DFT results

## Mg3V2O8 (magnesium orthovanadate) [Cmce]
r2SCAN+rVV10, at 300 K with vibrations results
volume at 300 K with vibrations by r2SCAN: 11.03 Å³ per atom

## PbMg7Sc16O32 [P-43m]
r2SCAN, at 300 K with vibrations results
volume at 300 K with vibrations by r2SCAN: 12.37 Å³ per atom

## verneite (Na2Ca3Al2F14)
r2SCAN+rVV10, at 300 K with vibrations results
volume at 300 K with vibrations by r2SCAN: 12.72 Å³ per atom
observed: volume 12.85 Å³/atom (diffraction)

## NiPdTe [Pnma]
r2SCAN, at 300 K with vibrations results
volume at 300 K with vibrations by r2SCAN: 16.89 Å³ per atom

## alpha-zinc orthovanadate
r2SCAN, at 300 K with vibrations results
volume at 300 K with vibrations by r2SCAN: 11.22 Å³ per atom

## pyrochlore lutetium stannate
r2SCAN, at 300 K with vibrations results
volume at 300 K with vibrations by r2SCAN: 12.57 Å³ per atom

## Nb5Pd4P4 [I4/m]
r2SCAN, at 300 K with vibrations results
volume at 300 K with vibrations by r2SCAN: 15.16 Å³ per atom
observed: volume 14.86 Å³/atom (295 K, diffraction)

## CaNi3Ga2 [P6/mmm]
r2SCAN+rVV10, at 300 K with vibrations results
volume at 300 K with vibrations by r2SCAN: 14.81 Å³ per atom

## Y2SbSe [R-3m]
r2SCAN, at 300 K with vibrations results
volume at 300 K with vibrations by r2SCAN: 27.19 Å³ per atom

## FePO4 [Cmcm]
r2SCAN, at 300 K with vibrations results
volume at 300 K with vibrations by r2SCAN: 10.95 Å³ per atom
observed: FePO4 (P3121): volume 13.62 Å³/atom (173 K, diffraction)

## Ta2Ge [Pnma]
r2SCAN, at 300 K with vibrations results
volume at 300 K with vibrations by r2SCAN: 16.97 Å³ per atom

## clinopyroxene CaZnGe2O6
r2SCAN, at 300 K with vibrations results
volume at 300 K with vibrations by r2SCAN: 12.10 Å³ per atom
observed: volume 12.01 Å³/atom (298 K, diffraction)

## melilite-type strontium magnesium disilicate
r2SCAN, at 300 K with vibrations results
volume at 300 K with vibrations by r2SCAN: 13.99 Å³ per atom
observed: volume 13.81 Å³/atom (293 K, diffraction)

## ZrPtSi [Pnma]
r2SCAN, at 300 K with vibrations results
volume at 300 K with vibrations by r2SCAN: 16.49 Å³ per atom
observed: volume 16.17 Å³/atom (295 K, diffraction)

## BaMg2O3 [Immm]
r2SCAN, at 300 K with vibrations results
volume at 300 K with vibrations by r2SCAN: 13.42 Å³ per atom

## Bi2Mg4O9 [P-3c1]
r2SCAN, at 300 K with vibrations results
volume at 300 K with vibrations by r2SCAN: 11.63 Å³ per atom

## TiNb2C2 [R-3m]
r2SCAN, at 300 K with vibrations results
volume at 300 K with vibrations by r2SCAN: 12.63 Å³ per atom

## olivine-type Cd2GeO4 [Pnma]
r2SCAN, at 300 K with vibrations results
volume at 300 K with vibrations by r2SCAN: 13.89 Å³ per atom
observed: volume 13.54 Å³/atom (diffraction)

## Sc4AlN3 [P63/mmc]
r2SCAN, at 300 K with vibrations results
volume at 300 K with vibrations by r2SCAN: 13.90 Å³ per atom

## Ti2SiN [P6_3/mmc]
r2SCAN, at 300 K with vibrations results
volume at 300 K with vibrations by r2SCAN: 12.37 Å³ per atom

## MgTi4N5 [I4/m]
r2SCAN, at 300 K with vibrations results
volume at 300 K with vibrations by r2SCAN: 9.61 Å³ per atom

## Ca8Y7Bi8GaSe32 [Cm]
r2SCAN, at 300 K with vibrations results
volume at 300 K with vibrations by r2SCAN: 29.19 Å³ per atom

## AlB2-type TaB2 [P6/mmm]
r2SCAN, at 300 K with vibrations results
volume at 300 K with vibrations by r2SCAN: 9.22 Å³ per atom
observed: volume 8.90 Å³/atom (diffraction)

## ScGe3 [Cmcm]
r2SCAN, at 300 K with vibrations results
volume at 300 K with vibrations by r2SCAN: 18.74 Å³ per atom

## palmierite-type barium orthovanadate
r2SCAN+rVV10, at 300 K with vibrations results
volume at 300 K with vibrations by r2SCAN: 15.87 Å³ per atom
observed: volume 15.88 Å³/atom (diffraction)

## HfZrRu2 [Fm-3m]
r2SCAN, at 300 K with vibrations results
volume at 300 K with vibrations by r2SCAN: 17.19 Å³ per atom

## WGeAs [C2/m]
r2SCAN, at 300 K with vibrations results
volume at 300 K with vibrations by r2SCAN: 16.99 Å³ per atom

## tetragonal strontium molybdate
r2SCAN, at 300 K with vibrations results
volume at 300 K with vibrations by r2SCAN: 14.83 Å³ per atom
observed: volume 14.59 Å³/atom (diffraction)

## LiTi4N5 [I4/m]
r2SCAN, at 300 K with vibrations results
volume at 300 K with vibrations by r2SCAN: 9.36 Å³ per atom

## Ag16InB15Se32 [I-4]
r2SCAN, at 300 K with vibrations results
volume at 300 K with vibrations by r2SCAN: 19.77 Å³ per atom

## pyrophanite (manganese titanate) [R-3]
r2SCAN, at 300 K with vibrations results
volume at 300 K with vibrations by r2SCAN: 10.87 Å³ per atom
observed: volume 10.89 Å³/atom (diffraction)

## B1 hafnium carbide
r2SCAN, at 300 K with vibrations results
volume at 300 K with vibrations by r2SCAN: 12.59 Å³ per atom